Computed values

According to r2SCAN, PbIn2CaBr6 [#146] (uniaxial [0001] strain of -3%) has an average volume per atom of 36 Å³/atom.
At the r2SCAN+SOC level, Pb2Mg2S3Se [Pmm2] shows an average volume per atom of 29 Å³/atom.
At the PET-MAD-S 1.6 (machine-learned potential) level, Ga4MgSr [#191] shows an average volume per atom of 21 Å³/atom.
At the r2SCAN+D3(BJ) level, LuH2Cl [#166] shows an average volume per atom of 13 Å³/atom.
According to OFR2, ScS [#194] has an average volume per atom of 18 Å³/atom. Experiment gives ScS (Fm-3m) a volume of 17.23 Å³/atom (diffraction).
At the BEEF-vdW level, Al2NiPtCo2 [#99] shows an average volume per atom of 12 Å³/atom.
At the LDA level, InB3P2As2 [P3m1] shows an average volume per atom of 15 Å³/atom.
According to r2SCAN, KPS3 [#71] has an average volume per atom of 27 Å³/atom.